DFT results

Calculations on Ge3C (Cm, No. 8) with PET-MAD-S 1.6 (machine-learned potential) (remark: without LO-TO splitting) yield a maximum zone-center phonon frequency (no LO-TO splitting) of 609 1/cm.

Calculations on BiPbAsI2 (P-6m2) with rVV10 (remark: without LO-TO splitting) yield a maximum zone-center phonon frequency (no LO-TO splitting) of 181 1/cm.

Calculations on chalcopyrite GaCuSe2 (uniaxial [110] strain of -1%) with PBEsol (remark: without LO-TO splitting) yield a maximum zone-center phonon frequency (no LO-TO splitting) of 246 1/cm. Measurements on unstrained GaCuSe2 (chalcopyrite, I-42d) find a highest zone-centre phonon of 273 cm⁻¹ (single crystal, E mode, Raman).

Calculations on RuPtCu2Al8 (C222) with MACE-MPA-0 (machine-learned potential) (remark: without LO-TO splitting) yield a maximum zone-center phonon frequency (no LO-TO splitting) of 337 1/cm.

With PBEsol, we obtain for the Ag-Bi compound Ag3Bi (Pm-3m, No. 221) (remark: without LO-TO splitting) a maximum zone-center phonon frequency (no LO-TO splitting) of 127 1/cm.

Calculations on h-ScN (P63/mmc, No. 194) with PBEsol (remark: without LO-TO splitting) yield a maximum zone-center phonon frequency (no LO-TO splitting) of 502 1/cm. In the lab, ScN (Fm-3m) shows a highest zone-centre phonon of 340.7 cm⁻¹ (film, spectroscopic ellipsometry).

With PET-OMAD-S (machine-learned potential), we obtain for NiSe (nickel selenide) (P63mc, No. 186) (remark: without LO-TO splitting) a maximum zone-center phonon frequency (no LO-TO splitting) of 280 1/cm.

With MACE-MPA-0 (machine-learned potential), we obtain for MoCrAlC (P63mc) (remark: without LO-TO splitting) a maximum zone-center phonon frequency (no LO-TO splitting) of 492 1/cm.